First-principles data

[HSE06@PBE] AlGaIn2N4 in P3m1, No. 156, biaxially strained by -1% in the (0001) plane: theoretical bandgap energy = 1.5 eV
[SCAN] GeSi5W3 in Fmm2, No. 42, at 4 gigapascals: theoretical bandgap energy = 0.0 eV
[LDA] CoHO2 in Pnnm, No. 58: theoretical bandgap energy = 0.4 eV
[GGA-PBE] NbO2 in C2/m, No. 12, ε_[001] = -3%, uniaxial: theoretical bandgap energy = 0.0 eV; vs experiment: unstrained NbO2 (I41/a): band gap 0.88 eV
[GGA-PBE] BInP2 in R3m, No. 160, biaxially strained by +2% in the (0001) plane, cell otherwise fixed (remark: doubtful: the gap is so narrow that the bands may be crossed or inverted): theoretical bandgap energy = 0.1 eV
[GGA-PBEsol] Au2HgSn in P-6m2, No. 187, at 0.5 gigapascals: theoretical bandgap energy = 0.0 eV
[GGA-PBE] AgTe3 in Im-3m, No. 229, ε_[111] = +0.75%, uniaxial: theoretical bandgap energy = 0.0 eV; vs experiment: unstrained AgTe3 (phase not stated): band gap 0 eV (a metal, no gap)
[HSE06@PBE] B4Ga2N3P3 in Amm2, No. 38: theoretical bandgap energy = 1.3 eV
[GW (G₀W₀@PBEsol)] ordered Al0.5In0.5N in R-3m, No. 166, at the lattice parameters of ScInN2: theoretical bandgap energy = 1.4 eV; vs experiment: Al0.5In0.5N (alloy, wurtzite, P63mc): optical gap 2.56 eV (film, sputtered on sapphire, degenerate n-type 10^20-10^21 cm-3, Burstein-Moss shifted)
[GGA-PBE] Nb2O5 in I4/mmm, No. 139: theoretical bandgap energy = 1.0 eV; vs experiment: Nb2O5 (phase not stated): band gap 3.4 eV (approximate)
[HSE06@PBE] AgI6K2Sb in Fm-3m, No. 225, at 2 gigapascals: theoretical bandgap energy = 0.7 eV
[PBE0@PBE] Al3As2P in Cm, No. 8: theoretical bandgap energy = 2.7 eV
[GGA-PBEsol] AlP in P6_3mc, No. 186, at the lattice parameters of AlAs: theoretical bandgap energy = 1.9 eV; vs experiment: unstrained AlP (phase not stated): band gap 2.45 eV (approximate)
[HSE06] Na2Pt in P6_3/mmc, No. 194, biaxially strained by +1% in the (10-10) plane (remark: doubtful: the step to a band edge, which was taken from another method's bands, may not hold here): theoretical bandgap energy = 0.0 eV
[HSE06@PBE] wurtzite AlN in P63mc, +1% biaxial strain in the (0001) plane, other dimensions held: theoretical bandgap energy = 5.3 eV; vs experiment: unstrained AlN (2H, P63mc): band gap 6.2 eV (direct)
[r²SCAN] InAlHf2O6 in P4/mmm: theoretical bandgap energy = 0.0 eV
[GGA-PBEsol] Ba2LaO6Ta in Pmm2, No. 25, at 2 gigapascals: theoretical bandgap energy = 2.9 eV
[vdW-DF-cx] cubic perovskite CsI3Pb: theoretical bandgap energy = 1.3 eV
[r²SCAN] CoGeNiSi in Pmc2_1, No. 26, ε_[100] = -1.5%, uniaxial: theoretical bandgap energy = 0.0 eV
[GW (G₀W₀@PBE)] h-BN in P6_3/mmc, No. 194, ε_[11-20] = -0.8%, uniaxial: theoretical bandgap energy = 5.1 eV; vs experiment: unstrained BN (hexagonal, P63/mmc): band gap 5.97 eV (single crystal)
[GLLB-SC] pyrochlore Cd2O7Sb2: theoretical bandgap energy = 2.1 eV
[r²SCAN] AgInSe4Zn2 in Cm, No. 8: theoretical bandgap energy = 0.5 eV
[HSE06@PBE] ordered Cd0.5Zn0.5Te in P-4m2, No. 115: theoretical bandgap energy = 1.6 eV
[rev-vdW-DF2] AlAuSeTe in P4/nmm, No. 129, biaxially strained by -1% in the (001) plane: theoretical bandgap energy = 0.0 eV
[HSE06] NbO6Pb2Sc in P4/mmm, No. 123: theoretical bandgap energy = 2.4 eV; vs experiment: NbO6Pb2Sc (alloy, Pm-3m): band gap 3.2 eV (optical absorption edge)
[WC] tetragonal O2Zr: theoretical bandgap energy = 4.0 eV; vs experiment: band gap 5.8 eV (tetragonal)
[BLYP] Ba2O6PbSn in P4/mmm, No. 123, at 12 gigapascals: theoretical bandgap energy = 0.0 eV
[SCAN] ordered Si0.5Ge0.25Sn0.25 in R3m, No. 160, shear strain of +4.5% between the [11-20] and [0001] directions: theoretical bandgap energy = 0.0 eV
[r²SCAN] ordered InSb0.5As0.5 in P-4m2, No. 115, ε_[001] = +3%, uniaxial: theoretical bandgap energy = 0.0 eV; vs experiment: InSb0.5As0.5 (alloy, zinc blende, F-43m): band gap 0.11 eV (film, 5 K, magneto-infrared transmission)
[r²SCAN] CN2Ta6 in C2/m, No. 12, biaxially strained by +1.2% in the (001) plane: theoretical bandgap energy = 0.0 eV
[GGA-PBEsol] Be3O4Zn in Amm2, No. 38, ε_[010] = +0.75%, uniaxial: theoretical bandgap energy = 3.4 eV
[HSE06@PBE] CaO3Zr in P4mm, No. 99, at the lattice parameters of PbZrO3: theoretical bandgap energy = 5.1 eV